First-principles data

When CuAl₃P₂Te₂ (P4̄m2, tetragonal) is calculated with PBEsol+U+SOC, the atomic volume is 23.6 Å³ per atom.
When CaPt₂AlGa (P4/nmm, tetragonal) is calculated with DFT (PBEsol), the stiffness matrix element C33 is 187.7 GPa, the stiffness matrix element C44 is 46.08 GPa, the Voigt-Reuss-Hill Poisson ratio ν_VRH is 0.350, the vL (polycrystal) is 4.245 km s⁻¹, the S-wave velocity of the polycrystalline material is 2.042 km s⁻¹ and the θD from the mean sound velocity is 259.8 K.
We ran SCAN on a sheet of W2MoS6 and found that its ionization energy is 6.06 eV.
We ran DFT (r2SCAN) on Heusler NbCo2Al (Fm-3m) (at 8 GPa) and found that its atomic volume is 12.6 Å³ per atom.
We ran vdW-DF-cx on BaLa4Y4 (I4/mmm) and found that its near-Fermi-level density of states (DOS, window half-width ≈ 0.2 eV) is 1.455 states/eV per atom.
When Nb2O5 (P-1) (at 4 GPa) is calculated with rev-vdW-DF2, the reciprocal of the direction-averaged inverse hole effective mass is 1.934 mₑ.
When Nb2Sn3SSe9 (P3m1) is calculated with r²SCAN+rVV10, the density is 5.852 g/cm3, the average nearest-neighbor distance is 2.651 Å, the cell parameter a is 3.690 Å, the cell length c is 30.91 Å and the average Nb-site bond length (6 nearest neighbors) is 2.641 Å.
When Co₃NiAl₂ (Cm, monoclinic) is calculated with optB88-vdW, the near-Fermi-level density of states (DOS, window half-width ≈ 0.2 eV) is 1.131 states/eV per atom, the spin polarization near the Fermi level is -25.53 % and the largest local spin magnetic moment μ_spin is 0.832 Bohr magnetons.
When ScPd2Ga4 (R-3m) (+1% uniaxial strain along [11-20]) is calculated with PET-OMAD-S (machine-learned potential), the E_strain is 0.455 meV per atom and the uniaxial stress (+ tensile, − compressive) is 0.933 GPa.
We ran hybrid DFT (HSE06) on Ca2Mg2SiGe (Pmc21) and found that its calculated VBM–CBM gap is 0.26 eV.
When α-nickel(II) molybdate (C2/m, monoclinic) (+0.8% equibiaxial strain in (001)) is calculated with HISS, the reciprocal of the direction-averaged inverse hole effective mass is 1.443 mₑ and the largest local spin magnetic moment μ_spin is 1.774 Bohr magnetons. As measured, unstrained NiMoO4 (C2/m) has an ordered moment of 1.62 μB (for Ni, 1.5 K, neutron powder diffraction).
We ran DFT (PBEsol) on Cu₂ZnSiSe₄ (copper zinc silicon selenide) (Pmn2₁, orthorhombic) and found that its median energy of optical excitations is 4.244 eV.